Crystal, Space group, Case, Theory, Calculated band gap [eV], experimental value
Na2H16SO12, "P-1, No. 2", under biaxial strain of +1.5% in the (001) plane, HSE06+D3, 7.1, -
Au2CdGeS4, "I-42m, No. 121", keeping the Ag2CdGeS4 lattice, vdW-DF3-opt2, 0.0, -
Ca2ZnGe, Fm-3m, on the lattice of Ca2ZnSn, mBEEF, 0.0, -
Ni2In5, "C2/m, No. 12", -, hybrid DFT (HSE06), 0.0, -
VMoAlGe3, Cm, on the lattice of VMoSiGe3, DFT (r2SCAN), 0.0, -
Si, "C2/m, No. 12", under biaxial strain of +3.6% in the (010) plane, DD-r2SCANH, 1.2, "unstrained Si (cubic, Fd-3m): band gap 1.12 eV (298 K)"
PbSi3, "P3m1, No. 156", -, hybrid DFT (HSE06), 0.0, -
BaPb2Te3, "P-3m1, No. 164", -, N12-SX, 1.8, -
ScHf2VC4, "P2/m, No. 10", under biaxial strain of -4.5% in the (010) plane, DFT (r2SCAN), 0.0, -
CIN, "R3m, No. 160", P = 2 GPa, DFT (LDA), 3.6, -
P, "R-3m, No. 166", -, HSE03, 0.0, "P (orthorhombic black phosphorus (A17), Cmce): band gap 0.35 eV"
HfTaV2O6, "R3, No. 146", keeping the TiTaV2O6 lattice, PBEsol+DMFT, 0.0, -
C8H8Cl4, "P2_1/c, No. 14", -, mBEEF, 4.3, -
CdSnSe, "R3m, No. 160", -, DFT (LDA), 0.0, -
NOBr, "Pnma, No. 62", -, HSE06+D3(BJ), 2.3, -
FeCu12In3, "P4/mmm, No. 123", under uniaxial strain of +1.5% in the [100] direction, hybrid DFT (HSE06), 0.0, -